Benchmark for Ba3Er4O9 (R3)

### Volume
| source | value | notes |
|---|---|---|
| GGA-PBEsol | 16.22 Å³/atom | calculated |
| r²SCAN | 16.52 Å³/atom | calculated |
| HSE | 16.5 Å³/atom | calculated |
| GGA-PBE | 16.88 Å³/atom | calculated |
| experiment | 16.76 Å³/atom | diffraction |